DFT results

H₂FeO₂ (P3̄m1); rev-vdW-DF2; largest spin moment on one atom 3.601 μB [observed: ordered moment = 3.5 μB (for Fe, 10 K, neutron powder diffraction)]